α-dimagnesium tricarbide; PBEsol+D3(BJ); calculated VBM–CBM gap: 1.60 eV
elemental iodine in #13, neutral I interstitial (I$_{\mathrm{i}}$), 32-atom cell; TASK; largest local magnetic moment (spin contribution): 0.109 μ_B
Ca$_{2}$Au$_{3}$InGa$_{4}$ in #115, neutral Ca interstitial (Ca$_{\mathrm{i}}$), 30-atom cell; vdW-DF; density of states within about 0.4 eV of the Fermi energy: 0.388 states/eV per atom
Sc$_{4}$PAsBi$_{2}$ in #10, neutral Sc-site vacancy (V$_{\mathrm{Sc}}$) (next to 1 As, 3 Bi and 2 P), 32-atom cell; HSE06 hybrid DFT; density of states within about 0.4 eV of the Fermi energy: 0.235 states/eV per atom
PbCdSnTe$_{3}$(100) surface in #44, 8.8 Å film; r2SCAN meta-GGA; electron affinity: 4.27 eV
magnesium germanium diphosphide in #115, neutral antisite P on the Ge sublattice (P$_{\mathrm{Ge}}$), 32-atom cell, from the pure elements; DFT (PBEsol); E$_{f}$: 0.89 eV
NbPt in #123; r2SCAN meta-GGA; a: 2.804 Å; cell length c: 4.108 Å
MgAcReO$_{6}$ in #149; DFT (PBEsol); frequency of the lowest Γ-point optical mode (negative values denote imaginary frequencies): 72.15 cm⁻¹; average electronic part of the relative permittivity: 4.934; long-wavelength index of refraction (isotropic average): 2.221
Mg$_{2}$LaAs$_{2}$(11$\bar{2}$0) surface in #164, 10.9 Å film; HSE06 hybrid DFT; work function: 2.83 eV
Ni2CuTe4S2 in Cm; r2SCAN+D3(BJ); mass density: 6.978 g/cc; nearest-neighbor distance averaged over all atoms: 2.419 Å; a: 11.94 Å; b lattice parameter: 3.709 Å; cell length c: 8.160 Å; ∠(a, c) of the conventional cell: 95.72 deg
CrIn2Se2S2 in Imma; HSE06 hybrid DFT (remark: doubtful: it includes the strain energy of another functional's geometry); formation enthalpy: -0.68 eV/atom
Mn$_{2}$FeAs in #216; mBEEF (remark: doubtful); density of states within about 0.4 eV of the Fermi energy: 0.470 states/eV per atom; degree of spin polarisation around E$_{F}$: 83.42 %; largest local magnetic moment (spin contribution): 3.040 μ_B
δ-Y$_{4}$Zr$_{3}$O$_{12}$; DFT (PBEsol); electron band mass: 0.93 m₀
YScCS(11$\bar{2}$0) surface in #186, 7.1 Å film; DFT (PBEsol); electron affinity: 2.75 eV
Rb$_{5}$NaO$_{2}$Te in #123, As incorporated on the Te sublattice (As$_{\mathrm{Te}}$), 1 in 4; HSE06 hybrid DFT; substitution energy: 2.77 eV
MgV2O4 in I41/amd; v2-sregTM; density of states within about 0.4 eV of the Fermi energy: 0.443 states/eV per atom; largest local magnetic moment (spin contribution): 1.657 μ_B [experimental value: ordered moment = 0.7 μB (for V, neutron diffraction)]